First-principles data

At the SevenNet-0 (machine-learned potential) level, In5P2As2Sb (R3m) shows an incompressibility of 42 GPa. At the MACE-MPA-0 (machine-learned potential) level, Ni2CoInSb (P3m1) shows an incompressibility of 118 GPa. At the MACE-MPA-0 (machine-learned potential) level, TeMoO6 (P4mm) shows an incompressibility of 149 GPa. At the PET-OMat-S (machine-learned potential) level, Mg3SeTe2 (Immm) shows an incompressibility of 50 GPa. At the DFT-PBE level, cubic Ni3HgO4 (Pm-3n) shows an incompressibility of 179 GPa. At the DFT-PBE level, B1 scandium mononitride shows an incompressibility of 203 GPa. In the lab, it shows a bulk modulus of 221 GPa (powder, synchrotron XRD in a diamond anvil cell to 53.9 GPa). At the EAM (force field) level, L10 AuAg (P4/mmm) shows an incompressibility of 137 GPa. According to PET-OMAD-S (machine-learned potential), orthorhombic Lu2Ru2GeSi (Pmn21) has an incompressibility of 134 GPa. According to DFT-r2SCAN, zinc blende SiGe has an incompressibility of 84 GPa. According to DFT-PBE, bcc vanadium metal has an incompressibility of 183 GPa. In the lab, it shows a bulk modulus of 158 GPa. According to SevenNet-l3i5 (machine-learned potential), monoclinic Mg2CdZnO4 (Pm) has an incompressibility of 109 GPa. At the PET-OMAD-S (machine-learned potential) level, orthorhombic BiNbTe4 (Imma) shows an incompressibility of 20 GPa.